Task: estimate the HSE06 result for Co2B [I4/mcm] (-0.8% biaxial strain in the (001) plane).
Answer: volume 8.6 Å³ per atom
In experiments on unstrained Co2B (I4/mcm), the volume is 8.85 Å³/atom (diffraction).

Q: What does EV93 give for Fr₂MoAgI₆ [Fm3̄m, #225]?
A: The magnetic moment is 0.30 μB per atom.

Task: estimate the PBEsol result for Cs3NbSeTe3 [R3m].
Answer: elastic constant C44 4.85 GPa

Task: estimate the PET-OMat-S (machine-learned potential) result for ZrIr₂Ga [I4/mmm, #139] (fixed TiIr₂Ga cell) (remark: without LO-TO splitting).
Answer: highest zone-center phonon 265 cm⁻¹

Q: What does MACE-MPA-0+D3(BJ) (machine-learned potential) give for chalcopyrite CuGaTe₂ (uniaxial [110] strain of +3%, laterally clamped) (remark: without LO-TO splitting)?
A: The highest zone-center phonon is 196 cm⁻¹.

Task: estimate the r²SCAN result for VNi3 [I4/mmm] (on the lattice of TaNi3).
Answer: mean distance to the nearest neighbour 2.545 Å and mean distance from the V site to its 12 nearest neighbours 2.571 Å

Task: estimate the r²SCAN result for NbTi₃ [I4/mmm, #139] (remark: without LO-TO splitting).
Answer: highest zone-center phonon 241 cm⁻¹

Task: estimate the r²SCAN result for W4C3 [I4/mmm].
Answer: formation energy 0.11 eV per atom

Q: What does optB88-vdW give for Mg₂HgZnTe₄ [P4̄m2, #115]?
A: The volume is 33.1 Å³ per atom.

Q: What does r²SCAN+D3(BJ) give for ZnBiI [Cmcm]?
A: The calculated smallest direct gap is 0.213 eV.

Task: estimate the PBEsol result for Li₂PbGeS₄ [I4̄2m, #121].
Answer: formation energy -0.85 eV per atom

Task: estimate the PBEsol result for TaNbVN₃ [P6̄, #174].
Answer: formation energy -1.24 eV per atom

Q: What does PBEsol give for CaLaPt₂Zn₂ [P3̄m1, #164] (fixed SrLaPt₂Zn₂ cell) (remark: without LO-TO splitting)?
A: The highest zone-center phonon is 191 cm⁻¹.

Task: estimate the LDA result for HfPd₃ [Pm3̄m, #221].
Answer: density of states within about 0.4 eV of the Fermi level 0.513 states/eV per atom

Q: What does PBEsol give for chalcopyrite NaPN2 [I-42d]?
A: The elastic constant C33 is 162.3 GPa, the elastic constant C44 is 117.1 GPa, the Poisson's ratio (Hill average) is 0.236, the longitudinal speed of sound in a polycrystal is 8.881 km/s, the transverse speed of sound in a polycrystal is 5.219 km/s and the elastic Debye temperature is 779.0 K.

Task: estimate the PBEsol result for MgCdZn2Te4 [P-42m].
Answer: volume 30.7 Å³ per atom

Task: estimate the r²SCAN+SOC result for SrMg₂PtSn [Fmm2, #42].
Answer: volume 24.7 Å³ per atom

Q: What does r²SCAN give for ZnScGaSeS₂Te [P1, #1]?
A: The electron effective mass is 0.91 electron masses.

Q: What does SevenNet-0 (machine-learned potential) give for Hf₂CN [P4/nmm, #129]?
A: The formation energy is -1.43 eV per atom.

Q: What does PET-OMAD-S (machine-learned potential) give for Y₂ZrN₃ [P3̄m1, #164] (remark: without LO-TO splitting)?
A: The highest zone-center phonon is 509 cm⁻¹.

Task: estimate the r²SCAN+D3(BJ) result for RhBr₃ [C2/m, #12] (remark: without LO-TO splitting).
Answer: highest zone-center phonon 257 cm⁻¹

Task: estimate the r²SCAN result for NaH3N3C3O3Cl [R3m].
Answer: static dielectric constant 4.1

Task: estimate the PBEsol result for K₂NaInI₄ [P2/m, #10].
Answer: static dielectric constant 8.9

Task: estimate the PBEsol result for LaIn₂NC₂ [P3̄m1, #164].
Answer: density of states within about 0.2 eV of the Fermi level 0.803 states/eV per atom

Q: What does GFN1-xTB (tight binding) give for ordered Ge₀.₆₂₅Si₀.₃₇₅ [R3m, #160] (+1.2% strain applied along the [112̄0] axis)?
A: The lowest optical phonon at the zone centre (negative if imaginary) is 48.52 cm⁻¹.

Task: estimate the PBEsol result for SnGe5Si2 [Amm2].
Answer: volume 23.4 Å³ per atom

Task: estimate the r²SCAN result for BaAs2 [P21/m] (on the lattice of CaAs2).
Answer: calculated band gap 0.00 eV

Q: What does r²SCAN give for Sc2S [P63/mmc]?
A: The resistivity from phonons at 300 K (in the basal plane) is 74.20 μΩ cm, the resistivity from phonons at 300 K (along c) is 65.42 μΩ cm, the electron-phonon coupling constant λ is 0.600 and the electrons' mean free path at 300 K is 1.904 nm.

Task: estimate the SevenNet-l3i5 (machine-learned potential) result for antiperovskite La₃InO (+1.5% strain applied along the [110] axis).
Answer: lowest optical phonon at the zone centre (negative if imaginary) 27.57 cm⁻¹

Q: What does r²SCAN give for MgCdZn2S4 [Cm]?
A: The hole mass (harmonic mean over directions) is 0.494 m_e, the highest zone-centre vibration of the computed cell is 353.8 cm⁻¹ and the energy of mixing from CdZnS2 and MgZnS2 in the Cm structure is 1.063 meV/atom.

Task: estimate the AM05 result for CsWBr₆ [R3̄m, #166] (+4.5% biaxial (0001) strain at constant perpendicular cell length).
Answer: density of states within about 0.2 eV of the Fermi level 1.463 states/eV per atom

Q: What does BEEF-vdW give for VIn₃O₄Cl₄ [Fmm2, #42]?
A: The formation energy is -1.56 eV per atom.